DFT results

ordered Li2Si0.5Ge0.5S3 (No. 1) was studied in PET-OMat-S (machine-learned potential), where its G_H equals 16.97 GPa, its Hill Young's modulus E_H equals 43.63 GPa, its ν (Hill average) equals 0.285, its longitudinal sound speed in the polycrystalline material equals 5.079 km/s, its polycrystalline transverse sound velocity equals 2.784 km/s and its Debye temperature (elastic) equals 338.9 K. Within HSE06, Hf2Cu2GeSiSb2 (P-4m2) is found to have a lowest Γ-point phonon frequency excluding acoustic modes (imaginary reported as negative) of 66.31 cm-1. In experiments on GeO2 (rutile, P42/mnm), the band gap is 4.68 eV. Within optB88-vdW, GeO2 (No. 12) is found to have a calculated E_g (direct) of 3.673 eV. Experimentally, RbMnSb (P4/nmm) has a = 4.733, c = 8.464 Å (diffraction). Within rev-vdW-DF2, RbMnSb (P4/nmm) is found to have a density ρ of 4.815 g/cc, a nearest-neighbor distance averaged over all atoms of 3.027 Å, a lattice parameter a of 4.608 Å, a lattice constant c of 8.517 Å and a mean Sb-site bond distance (CN = 4) of 2.749 Å. Within PBEsol, Cd2Zn5Se7 (R3m) is found to have a conduction-band effective mass of 0.08 m_e. Within PBEsol, Cs3RhClF5 (No. 8) is found to have a lowest Γ-point phonon frequency excluding acoustic modes (imaginary reported as negative) of 31.28 cm-1, a ⟨ε_∞⟩ of 2.308 and a long-wavelength index of refraction (isotropic average) of 1.519. Sr5Bi2OTe (P4/mmm) was studied in r2SCAN+rVV10, where its mean atomic volume equals 33 Å^3/atom. Within vdW-DF-cx, MgInGaSiO6 (No. 146) is found to have a conduction-band effective mass of 0.30 m_e. NiTaMo4 (No. 65) was studied in EAM (force field) (remark: without LO-TO splitting), where its highest-frequency Γ mode without LO–TO splitting equals 270 cm-1. When SrFeO3 (Pm-3m) is measured, the ordered moment is 2.7 μB (cubic perovskite, for Fe, 77 K, stoichiometric, helical order). cubic perovskite SrFeO3 (Pm-3m) was studied in r2SCAN+rVV10, where its near-Fermi-level density of states (DOS, window half-width ≈ 0.2 eV) equals 0.164 states/eV per atom, its spin polarisation near the Fermi level equals 16.85 % and its maximum atom-resolved spin moment equals 3.369 μB. Cd2Hg4S3Se3 (Cm) (-0.8% biaxial strain in the (100) plane) was studied in Stillinger-Weber (force field), where its mean atomic volume equals 26 Å^3/atom. VMo3B4 (No. 36) (ordering with Cmc21 symmetry, 50% of pairs unlike) was studied in HSE06 (remark: doubtful: it includes the strain energy of another functional's geometry), where its ΔE_f equals -0.6 eV atom⁻¹. Within LDA, SnSe2 (No. 160) (at 0.5 GPa) is found to have a near-Fermi-level density of states (DOS, window half-width ≈ 0.2 eV) of 0.351 states/eV per atom and a mean magnitude of the group velocity on the Fermi surface of 5.616 10⁵ m/s. Within HSE06, AgCuHgSnTe4 (No. 82) is found to have a calculated band-gap energy of 0.3 eV. Within PBEsol, Sr4SeTe3 (Cmmm) (+1.2% uniaxial strain along [100]) is found to have a mean atomic volume of 35 Å^3/atom. Within r2SCAN+SOC, Ca2MgPd4Ga3 (No. 115) is found to have a near-Fermi-level density of states (DOS, window half-width ≈ 0.2 eV) of 0.412 states/eV per atom.